1. nitratine (NaNO3) [No. 167], Li_Na, 1-in-8 replacement: HSE06@PBE calculated widest gap near the Fermi level 5.203 eV, calculated gap between filled and empty levels 5.203 eV
2. LiCd [No. 227], (111) facet, thickness t = 11.2 Å: BLYP (remark: doubtful: it includes the strain energy of another functional's geometry) surface energy 0.38 J/m2
3. ordered Ga0.5Al1.5O3 [No. 8], v_O^{0} (site 1 of 6), calculated in a cell of 30 atoms: PBE0@PBE calculated widest gap near the Fermi level 4.344 eV, calculated gap between filled and empty levels 4.344 eV [experimental value: Ga0.5Al1.5O3 (alloy, R-3c): band gap = 7.88 eV (film, XPS energy-loss onset)]
4. KO4Cl [Pnma], (001) surface, 3.7 Å film: PBE+D3 calculated band gap 5.39 eV [experimental value: bulk KO4Cl (Pnma): band gap = 6.0 eV (approximate value)]